Calculations on InAlO3 (space group R3m) (on the lattice of GaAlO3) with PBE+D3(BJ) (remark: doubtful) yield a static dielectric constant of 20.0. Calculations on W2MoGeSi5 (space group Cm) (-0.75% biaxial strain parallel to (001)) with GGA-PBE yield an energy relative to the unstrained cell of 2.568 meV/atom and a mean in-plane stress, positive in tension of -3.843 GPa. With PW91, we obtain for NaMgHI2 (space group P2/m) (remark: doubtful: it includes the strain energy of another functional's geometry) a formation energy of -0.87 eV/atom. With EAM (force field), we obtain for CoAg3 (space group P-6m2) a lowest optical phonon at the zone centre (negative if imaginary) of 56.75 cm⁻¹. Calculations on Ru3Cu3Al2 (space group R-3m) with GGA-PBE yield a density of states within about 0.2 eV of the Fermi level of 0.685 states/eV per atom, a spin polarisation near the Fermi level of 7.09 % and a largest spin moment on one atom of 1.197 μB. Calculations on baddeleyite (zirconium(IV) oxide) (-1% strain applied along the [001] axis) with HSE06@PBE yield a calculated smallest direct gap of 5.666 eV. In the lab, unstrained ZrO2 (monoclinic, P21/c) shows a smallest direct gap of 5.3 eV (electron energy loss spectroscopy). Calculations on ScZr3Si4 (space group Imm2) (+3% biaxial strain parallel to (001)) with LDA yield a density of states within about 0.2 eV of the Fermi level of 0.508 states/eV per atom. Calculations on half-Heusler yttrium palladium bismuthide with r²SCAN yield a Poisson's ratio (Hill average) of 0.292, a longitudinal speed of sound in a polycrystal of 3.995 km/s, a transverse speed of sound in a polycrystal of 2.166 km/s and an elastic Debye temperature of 246.3 K. Calculations on Zr4S5Se3 (space group Cm) with GGA-PBEsol yield a formation energy of -1.48 eV/atom. With PW91, we obtain for TiBiFe2O6 (space group R3) a density of states within about 0.2 eV of the Fermi level of 0.730 states/eV per atom, a spin polarisation near the Fermi level of 19.86 % and a largest spin moment on one atom of 3.481 μB. With revPBE+D3(BJ), we obtain for elemental sulfur (S) (space group Pm-3m) (remark: doubtful) a longitudinal speed of sound in a polycrystal of 6.049 km/s, a transverse speed of sound in a polycrystal of 2.358 km/s and an elastic Debye temperature of 315.6 K. Experiment gives S (α, orthorhombic, Fddd) a Debye temperature of 527 K (298 K). With HSE06, we obtain for tetragonal PbVO3 (alternating spin-up and spin-down (110) planes) a net magnetic moment of 0.00 μB/atom. Calculations on Sn3GeO8 (space group C2/m) (+2% biaxial strain parallel to (001)) with GGA-PBEsol yield a volume of 11.6 Å³/atom. With LDA, we obtain for hexagonal indium mononitride (+1.5% [1-100] uniaxial strain, lateral dimensions fixed) (remark: without LO-TO splitting) a highest zone-center phonon frequency of 569 cm-1. Experiment gives InN (F-43m) a highest zone-centre phonon of 457 cm⁻¹ (film, Raman scattering). Calculations on silicon(IV) oxide (SiO2) (space group P2_13) (+2.4% strain applied along the [110] axis) with PET-OMat-S+D3(BJ) (machine-learned potential) (remark: doubtful) yield an energy relative to the unstrained cell of -4.245 meV/atom and a uniaxial stress, positive in tension of 1.828 GPa. With GGA-PBEsol, we obtain for HfSn2SiO8 (space group Cmmm) (+3% biaxial strain in the (001) plane) a hole mass (harmonic mean over directions) of 1.883 m_e, an energy relative to the unstrained cell of 20.01 meV/atom and a mean in-plane stress, positive in tension of 9.423 GPa. Calculations on AlYO3 (space group P3m1) (at 4 GPa) with vdW-DF-cx yield a calculated band gap of 3.12 eV. Calculations on AgAsBr4 (space group C2/m) with GGA-PBEsol yield a calculated band gap of 1.03 eV. With GGA-PBEsol, we obtain for Hf2ZrGe3N8 (space group P1) (lattice fixed to that of Hf2ZrSi3N8) (remark: doubtful) a hole mass (harmonic mean over directions) of 2.386 m_e. Calculations on Ba2Hf7S16 (space group R-3) with SevenNet-l3i5+D3(BJ) (machine-learned potential) yield a bulk modulus of 80 GPa. With LDA, we obtain for TiSi3O8 (space group C2/m) a hole mass (harmonic mean over directions) of 1.434 m_e. Calculations on W3Re (space group P2/m) ((001) plane strained biaxially by +2%, remaining dimensions unchanged) with r²SCAN yield a density of states within about 0.2 eV of the Fermi level of 0.659 states/eV per atom and a mean Fermi velocity of 6.238 10⁵ m/s. With GGA-PBE, we obtain for a nanosheet of Bi3SbTe6 a formation energy of -0.20 eV/atom. With PBE+U, we obtain for KCr3F10 (space group Fdd2) a lattice constant a of 13.15 Å, a lattice constant b of 16.40 Å and a lattice constant c of 7.583 Å.